Calculated properties

In the lab, unstrained BiSe (Fm-3m) shows a volume of 26.87 Å³/atom (diffraction). Calculations on nevskite (BiSe) ((0001) biaxial strain, ε = -0.8%) with GFN1-xTB (tight binding) yield a volume per atom of 26.6 Å³/atom. Calculations on ordered MnS₀.₅Te₀.₅ (space group Cm) with MACE-MPA-0 (machine-learned potential) (remark: doubtful: it relaxed to a cell whose proportions differ from the given one's by over 8%) yield a volume per atom of 27.5 Å³/atom. Experimentally, unstrained BaSi2 (P-3m1) has a volume of 25.20 Å³/atom (diffraction). With PET-MAD-S 1.6 (machine-learned potential), we obtain for trigonal BaSi₂ (space group P3̄m1) ((0001) biaxial strain, ε = -3%) a volume per atom of 24.5 Å³/atom. With PET-OMAD-S (machine-learned potential), we obtain for GaBiH₆ (space group Fm3̄m) a volume per atom of 14.0 Å³/atom. With r2SCAN meta-GGA, we obtain for TaNbW2C4 (space group P2/m) a volume per atom of 10.8 Å³/atom. Calculations on Zn2SeS (space group P-4m2) with PBE+D3(BJ) yield a volume per atom of 20.9 Å³/atom. Calculations on ordered Ga₀.₇₅Al₀.₂₅N (space group P3m1) ((0001) biaxial strain, ε = +0.5%) with DFT-LDA yield a volume per atom of 11.0 Å³/atom. With SevenNet-0+D3(BJ) (machine-learned potential), we obtain for InScAl₆N₈ (space group R3̄m) a volume per atom of 9.1 Å³/atom. Calculations on VTaN₂ (space group P6̄m2) ((0001) biaxial strain, ε = +2%) with PET-OMAD-S (machine-learned potential) yield a volume per atom of 9.9 Å³/atom. Calculations on TiSnPb₂O₆ (space group P4/mmm) with GGA-PBEsol yield a volume per atom of 12.8 Å³/atom. In experiments on OsTe2 (Pa-3), the volume is 21.81 Å³/atom (diffraction). With PET-MAD-S 1.6 (machine-learned potential), we obtain for OsTe₂ (space group Pa3̄) a volume per atom of 22.4 Å³/atom. In the lab, unstrained Ni5Th (P6/mmm) shows a volume of 14.02 Å³/atom (diffraction). Calculations on CaCu5-type Ni₅Th ((0001) biaxial strain, ε = +0.75%) with MACE-MPA-0 (machine-learned potential) yield a volume per atom of 14.2 Å³/atom. With GGA-PBE, we obtain for SnTiBa₂O₆ (space group Fm3̄m) a volume per atom of 13.9 Å³/atom. With MACE-MPA-0 (machine-learned potential), we obtain for ScGaO₃ (space group R3) a volume per atom of 11.4 Å³/atom. Calculations on TiHfBa₂O₆ (space group Fm3̄m) with GGA-PBE yield a volume per atom of 13.9 Å³/atom. Calculations on TaP (space group P6₃/mmc) with MACE-MPA-0 (machine-learned potential) yield a volume per atom of 15.3 Å³/atom.